Computed values

[hybrid DFT (HSE06)] cubic K2PtBr6(331) slab, 2 Br (out of KBr3) termination above KBr (out of KBr3) and Pt, from the bulk band edges: electron affinity = 5.28 eV
[hybrid DFT (HSE06)] RbInP2O7(110) slab (P21/c), O termination above a half-occupied layer of Rb2O2 and Rb, from the bulk band edges: electron affinity = 1.87 eV
[hybrid DFT (HSE06)] BaAu2SnS4(011) slab (C2221), AuS2 termination above 2 S, from the bulk band edges: electron affinity = 4.24 eV
[r²SCAN+rVV10] luzonite-type InGa3As4(210) slab, As termination above 2 Ga, from the bulk band edges: electron affinity = 4.26 eV
[r²SCAN+rVV10] orthorhombic GeS(001) slab, S termination above Ge, from the bulk band edges: electron affinity = 4.33 eV [experiment: GeS (Pnma): electron affinity = 4.11 eV (photoemission ionisation energy minus band gap)]
[DFT (r2SCAN)] CaSc2TiO6(11-20) slab (R3), O termination above O and O, from the bulk band edges: electron affinity = 2.93 eV
[hybrid DFT (HSE06)] Al2GeS(001) slab (I-42d), a half-occupied layer of Al termination above GeS, from the bulk band edges: electron affinity = 4.25 eV
[r²SCAN+rVV10] Cd3Te2Se(010) slab (Cc), Cd termination above Te, from the bulk band edges: electron affinity = 4.57 eV
[hybrid DFT (HSE06)] Cu2WO4(01-1) slab (P-1), a half-occupied layer of Cu termination above O, from the bulk band edges: electron affinity = 3.95 eV
[r²SCAN+U] CrGeWO6 (P42nm), (110) surface, ending in O (out of 3 O) over 2 O (out of 3 O) and Cr2Ge2W2O6, from the bulk band edges: electron affinity = 4.93 eV
[r²SCAN+U] FeSnF4(100) slab (P-1), SnF termination above F, from the bulk band edges: electron affinity = 2.43 eV
[DFT (r2SCAN)] BiCuPdS3(100) slab (P212121), Bi termination above a half-occupied layer of S, Bi, Cu, 2 Pd, Cu and 6 S, from the bulk band edges: electron affinity = 3.35 eV
[hybrid DFT (HSE06)] 1T-PtS2(0001) slab, S termination above Pt, from the bulk band edges: electron affinity = 4.78 eV
[hybrid DFT (HSE06)] La3SbSe6(021) slab (Cmc21), 2 Se termination above La, from the bulk band edges: electron affinity = 4.02 eV
[hybrid DFT (HSE06)] BaNiF6(10-10) slab (R-3m), F (out of 3 F) termination above 2 F (out of 3 F) and BaNi, from the bulk band edges: electron affinity = 6.64 eV
[r²SCAN+rVV10] CuC5N2H5I(011) slab (P-1), H termination above H and H, from the bulk band edges: electron affinity = 3.75 eV
[hybrid DFT (HSE06)] Cu10Hg3Zn2Sn5S20(001) slab (C2), S termination above Cu, S, Sn, S, Cu, S, Hg, S, Cu and S, from the bulk band edges: electron affinity = 5.77 eV
[hybrid DFT (HSE06)] CaAl4O7 (C2/c), (110) surface, ending in O over Al, from the bulk band edges: electron affinity = 1.43 eV
[DFT (r2SCAN)] BiSc3S6(100) slab (P21/m), S termination above Sc, S and S, from the bulk band edges: electron affinity = 3.80 eV
[hybrid DFT (HSE06)] antifluorite Rb2S (Fm-3m), (331) surface, ending in Rb over S, from the bulk band edges: electron affinity = 0.89 eV
[DFT (r2SCAN)] BaSr2GaO4F(112) slab (I4/mcm), a half-occupied layer of Ba2Sr2O2 termination above 2 O, from the bulk band edges: electron affinity = -1.53 eV
[r²SCAN+rVV10] BaS3(010) slab (P21212), a half-occupied layer of S termination above S, from the bulk band edges: electron affinity = 4.57 eV
[r²SCAN+U] CuFeO(PO4) (Pnma), (001) slab, 2 O termination above Fe, from the bulk band edges: electron affinity = 4.91 eV
[DFT (r2SCAN)] CdZn3O4(100) slab (Pmn21), CdZnO2 termination above O, from the bulk band edges: electron affinity = 4.88 eV
[hybrid DFT (HSE06)] Ag2InBSe4(101) slab (I-4), Se termination above B, Se and In, from the bulk band edges: electron affinity = 4.60 eV
[DFT (r2SCAN)] KOH (P21/c), (11-2) surface, ending in H over O, from the bulk band edges: electron affinity = -0.15 eV
[DFT (r2SCAN)] LaBN2(010) slab (P-1), N termination above N and La2B2N, from the bulk band edges: electron affinity = 2.07 eV
[hybrid DFT (HSE06)] Sr4As2O (I4/mmm), (001) surface, ending in Sr over As, from the bulk band edges: electron affinity = 1.88 eV
[hybrid DFT (HSE06)] CdZn2O3(33-1) slab (Cc), O termination above CdZn2O, from the bulk band edges: electron affinity = 5.05 eV
[hybrid DFT (HSE06)] Y3WO7(110) slab (C2221), a half-occupied layer of O termination above 2 O and Y, from the bulk band edges: electron affinity = 3.24 eV
[DFT (r2SCAN)] Ag2CdGeS4(100) slab (Pna21), AgCdS2 termination above GeS, from the bulk band edges: electron affinity = 4.76 eV
[hybrid DFT (HSE06)] Hf2Ru3Sb2 (R3m), (01-15) surface, ending in Sb over Ru, from the bulk band edges: electron affinity = 3.10 eV